NiPtF6 (R-3), +1.5% biaxial strain in the (0001) plane by PBE+U → largest spin moment on one atom 1.851 μB
monoclinic LiO6TiV2 (Cm, no. 8), biaxially strained by -1.6% in the (100) plane by PBEsol → largest spin moment on one atom 1.389 μB, energy relative to the unstrained cell 0.573 meV/atom, mean in-plane stress, positive in tension -1.221 GPa
cubic F3LiMn (Pm-3m, no. 221) by PBE+U → largest spin moment on one atom 4.681 μB
AgMnNbO4 (P4122) by PBE+U → largest spin moment on one atom 4.590 μB
tetragonal Eu2O6SnTi (P4/mmm, no. 123) by HSE06 → largest spin moment on one atom 6.700 μB
rhombohedral ClMn2P (R-3m, no. 166), at 1.5 GPa by PBE+U → largest spin moment on one atom 4.316 μB
monoclinic Mn2Ni3O8 (C2/m, no. 12) by r2SCAN → largest spin moment on one atom 3.040 μB
orthorhombic AuFeOTe (Cmme, no. 67) by PBE → largest spin moment on one atom 3.168 μB
orthorhombic HfMoO8Ti2 (Cmmm, no. 65) by HSE06 → largest spin moment on one atom 1.044 μB
monoclinic MnTe2Zn (Cm, no. 8), +1.5% (010) biaxial strain, out-of-plane dimension fixed by PBE → largest spin moment on one atom 4.066 μB, energy relative to the unstrained cell 3.387 meV/atom, mean in-plane stress, positive in tension 1.350 GPa
orthorhombic FeNiO4Tl (Pnma, no. 62) by r2SCAN → largest spin moment on one atom 4.120 μB
rhombohedral FeLa2LiO6 (R-3, no. 148), biaxially strained by -1.2% in the (0001) plane by r2SCAN → largest spin moment on one atom 2.529 μB, energy relative to the unstrained cell 2.822 meV/atom, mean in-plane stress, positive in tension -2.994 GPa
NaMnO2 (P-1) by PBE → largest spin moment on one atom 3.508 μB [experimental value: ordered moment = 2.92 μB (for Mn, neutron powder diffraction)]
rhombohedral CoCs2F6Li (R-3m, no. 166), biaxially strained by +2% in the (0001) plane by PBEsol → largest spin moment on one atom 2.982 μB, energy relative to the unstrained cell 2.323 meV/atom, mean in-plane stress, positive in tension 1.363 GPa
Mg2VO4 (Fd-3m), spins alternating (001) planes by LDA → largest spin moment on one atom 1.004 μB
cubic double perovskite Ba2FeMoO6 by HSEsol → largest spin moment on one atom 3.907 μB [experimental value: ordered moment = 4.1 μB (for Fe, 10 K, neutron powder diffraction)]